orthorhombic Ta2NbGe6 (space group C222, #21) was studied in r2SCAN+rVV10, where its density of states N(E) averaged over approximately E_F ± 0.4 eV equals 0.315 states/eV per atom.
tetragonal Pd (space group I4/mmm, #139) (+1% biaxial strain in the (001) plane) was studied in DFT-PBEsol (remark: doubtful), where its density of states N(E) averaged over approximately E_F ± 0.4 eV equals 1.597 states/eV per atom.
L12 Pt3Fe (space group Pm-3m, #221) was studied in DFT-PBEsol, where its largest atomic spin magnetic moment equals 3.261 μ_B. As measured, it has an ordered moment of 3.3 μB (Cu3Au type, for Fe, 0 K, saturation moment).
Within SevenNet-0 (machine-learned potential), Pd substituting for Ni in RuNi (space group R-3m) (1 in 16) is found to have a substitutional energy of 0.32 eV.
monoclinic Ag4AlGa3Se4Te4 (space group C2, #5) was studied in PET-OMat-S+D3(BJ) (machine-learned potential), where its isotropic shear modulus μ (Hill approximation) equals 13.00 GPa, its Young's modulus E in the Hill approximation equals 35.87 GPa, its highest zone-center phonon frequency of the computed cell equals 346.3 1/cm and its mixing energy relative to AgAlSeTe and AgGaSeTe in the I212121 structure equals 0.271 meV/atom.
Within optB88-vdW, Ag replacing Sn in rhombohedral SnSb2S2Te2 (space group R-3m, #166) (25% Ag doping) is found to have a density of states N(E) averaged over approximately E_F ± 0.4 eV of 0.328 states/eV per atom.
tetragonal SrCuNiAs2(100) surface (space group I-4m2, #119) (6.2 Å thick) was studied in DFT-PBE, where its work function equals 3.77 eV.
Within DFT-PBE, monoclinic Pt3PdGeSi3 (space group Pm, #6) is found to have a density of states N(E) averaged over approximately E_F ± 0.4 eV of 0.253 states/eV per atom.
Within DFT-PBE, rhombohedral Li2NbBiO6 (space group R-3, #148) (remark: without LO-TO splitting) is found to have a highest Γ-point phonon frequency of 721 1/cm.
Within DFT-PBE, an atomically thin sheet of ordered W0.5Mo0.5Se2 is found to have a computed band gap of 1.47 eV.
A neutral missing Si atom in tetragonal LiRh2Si2 (space group P4/mbm, #127) (30-atom supercell, referenced to the pure elements) was studied in PET-OMAD-S (machine-learned potential), where its E_form equals 1.50 eV.
A neutral missing Al atom (site 3 of 4) in triclinic In2Al4NP5 (space group P1, #1) (24-atom supercell, referenced to the pure elements) was studied in DFT (LDA) (remark: doubtful), where its E_form equals 2.88 eV.
Within HSE06+D3(BJ), neutral Cu in an interstitial position in tetragonal CaF2 (space group I4/mmm, #139) (+1% biaxial strain in the (001) plane, 24-atom supercell) is found to have a computed HOMO-LUMO gap of 1.367 eV, a total spin magnetic moment of the cell of 1 μ_B and a largest atomic spin magnetic moment of 0.355 μ_B.
A neutral native Si interstitial in tetragonal Mg2SnSiN4 (space group I-4, #82) (periodic cell with 32 atoms) was studied in PBE0, where its computed max. energy gap near E_F equals 2.423 eV and its computed HOMO-LUMO gap equals 2.423 eV.
Within AM05, cubic TiSiO4 (space group F-43m, #216) (remark: doubtful) is found to have an average electron effective mass of 3.66 m_0.
Within GLLB-SC, 3C-SiC(110) surface (slab thickness 6.2 Å, H-passivated) is found to have a computed band gap of 4.12 eV. Measurements on bulk SiC (3C, F-43m) find a band gap of 2.36 eV (approximate).
wurtzite AlAs (space group P63mc, #186) was studied in DFT-PBE, where its computed E_g (direct) equals 1.681 eV. As measured, AlAs (zincblende, F-43m) has a smallest direct gap of 3.14 eV (300 K, transmission).
Na6ZnSn2 (space group C2/m) was studied in PET-OMat-S (machine-learned potential), where its volume equals 29.0 Å^3/atom. Experiment gives it a volume of 28.26 Å³/atom (293 K, diffraction).
Within SevenNet-l3i5+D3(BJ) (machine-learned potential), an atomically thin sheet of monoclinic ordered SnS1.75Se0.25 (space group Cm, #8) (layer count 2) is found to have an energy of cleavage of 0.33 J/m2.
Within MACE-MPA-0 (machine-learned potential), tetragonal Ba4Sn2TiRuO12 (space group I4/mmm, #139) is found to have a formation energy of -2.43 eV per atom.
Within DFT (LDA), NiAs-type CrSb(10-10) surface (space group P63/mmc, #194) (10.4 Å thick) is found to have a computed band gap of 0.00 eV. Experiment gives bulk CrSb (P63/mmc) a band gap of 0 eV (metallic, no gap).
A neutral Ti-on-Nb antisite (site 1 of 2) in tetragonal Ti4Nb3Al9 (space group P4/mmm, #123) (32-atom supercell, referenced to the pure elements) was studied in PET-OMAD-S (machine-learned potential), where its E_form equals -0.18 eV.
Within DFT-PBEsol, monoclinic Cr2AlAs(100) surface (space group P21, #4) (9.3 Å thick) (remark: doubtful) is found to have a work function of 4.30 eV.
orthorhombic ZrW2N3 (space group Cmc21, #36) was studied in DFT-PBEsol, where its volume equals 10.6 Å^3/atom.
Within r2SCAN+D3(BJ), In2Al3As4Sb (space group Cm) (remark: doubtful: it includes the strain energy of another functional's geometry) is found to have a formation energy of -0.44 eV per atom.
Within DFT-PBEsol, Mg substituting for Ti in TiCrB4 (space group P6/mmm) (1 in 4) is found to have a density of states N(E) averaged over approximately E_F ± 0.4 eV of 0.470 states/eV per atom, a spin polarization around the Fermi energy of 41.21 %, a total spin magnetic moment of the cell of 4.069 μ_B and a largest atomic spin magnetic moment of 1.107 μ_B.
trigonal HfTi2N3(10-10) surface (space group P-3m1, #164) (5.3 Å thick) was studied in BLYP, where its density of states N(E) averaged over approximately E_F ± 0.2 eV equals 0.519 states/eV per atom.
Within HSEsol, a neutral missing Ti atom (site 2 of 3) in monoclinic ordered Zr0.25Ti0.75O2 (space group Pm, #6) (periodic cell with 24 atoms) is found to have a computed max. energy gap near E_F of 2.483 eV, a computed HOMO-LUMO gap of 1.501 eV and a total spin magnetic moment of the cell of 2 μ_B.
The (100) surface of CdHgZnTe3 (space group Imm2) (9.0 Å film) was studied in HSE06@PBE, where its computed band gap equals 1.82 eV.
TlSe-type TlInTe2(101) surface (8.1 Å thick) was studied in DFT-PBE (remark: doubtful: it includes the strain energy of another functional's geometry), where its γ_surf equals 0.31 J/m2.
Within DFT-PBEsol, a neutral native S interstitial in trigonal Cd3Zn3S2Te4 (space group P3m1, #156) (periodic cell with 36 atoms) is found to have a largest displacement magnitude among host-lattice atoms of 1.069 Å.
A neutral missing In atom in calcite-type InBO3 (space group R-3c, #167) (periodic cell with 40 atoms) was studied in DFT-r2SCAN, where its total spin magnetic moment of the cell equals 3 μ_B and its largest atomic spin magnetic moment equals 0.218 μ_B.